monoclinic silver tellurite (P2₁/c, No. 14) by HSE06+D3 -> calculated band gap 3.21 eV
ScGa7Al8As8P8 (P1) by r2SCANh -> calculated band gap 2.25 eV
monoclinic TaCuO₃ (C2/m, No. 12) by an optimally tuned hybrid with spin-orbit coupling -> calculated band gap 3.61 eV [expt.: TaCuO3 (R-3c): band gap = 2.23 eV (powder, diffuse reflectance)]
monoclinic Al₇InN₈ (Cm, No. 8) by HSE06 hybrid DFT -> calculated band gap 4.53 eV
triclinic WSn₃Ti₁₆O₄₀ (P1, No. 1) by HSE06 hybrid DFT -> calculated band gap 0.00 eV
orthorhombic Pd₅V (Cmmm, No. 65) by r2SCAN meta-GGA -> calculated band gap 0.00 eV
monoclinic Cd₄SiSe₆ (Cc, No. 9) by G0W0 with spin-orbit coupling -> calculated band gap 2.05 eV [expt.: band gap = 1.95 eV (monoclinic)]
orthorhombic LaAsTe (Pnma, No. 62) by r2SCANh -> calculated band gap 0.54 eV
orthorhombic Mo₁₂RhIn₁₁O₄₈ (Cmmm, No. 65) by r2SCAN+U -> calculated band gap 1.55 eV
orthorhombic Cu₃Tm₂CsSe₅ (Cmcm, No. 63) by HSE06 hybrid DFT (remark: 4f levels left out) -> calculated band gap 2.09 eV
Cs12CrIr3F28 (Immm) by HSE06 hybrid DFT -> calculated band gap 1.36 eV
orthorhombic NbZr₂ScC₄ (Cmmm, No. 65) by r2SCAN meta-GGA -> calculated band gap 0.00 eV
monoclinic NdSiS₃ (P2₁/c, No. 14) by HSE06 hybrid DFT (remark: 4f levels left out) -> calculated band gap 3.04 eV
monoclinic Pb₂CaO₂Br₂ (C2/m, No. 12) by G0W0 with spin-orbit coupling -> calculated band gap 3.74 eV
monoclinic Zr₃Ba₂S₈ (C2/m, No. 12) by HSE06 hybrid DFT -> calculated band gap 2.40 eV
orthorhombic Be₂MgSe₃ (Cmc2₁, No. 36) by HSE06 hybrid DFT -> calculated band gap 4.37 eV
orthorhombic AgSbSe (Pnma, No. 62) by HSE06 hybrid DFT -> calculated band gap 0.63 eV
yellow-phase cesium tin iodide by HSE06+D3 -> calculated band gap 2.63 eV
dimorphite (tetraarsenic trisulfide) by an optimally tuned hybrid with spin-orbit coupling -> calculated band gap 3.36 eV
monoclinic CdHg₇Cu₁₆Ge₈S₃₂ (Cm, No. 8) by r2SCANh -> calculated band gap 1.11 eV
tetragonal Ga₃LiAs₂Se₂ (P-4m2, No. 115) by HSE06 hybrid DFT -> calculated band gap 1.72 eV
α-manganese molybdate by HSE06 hybrid DFT -> calculated band gap 3.21 eV
monoclinic BiSb₃Se₆ (P2₁/m, No. 11) by HSE06 hybrid DFT -> calculated band gap 0.83 eV
trigonal GeSiO₄ (P3₁21, No. 152) by r2SCANh -> calculated band gap 6.31 eV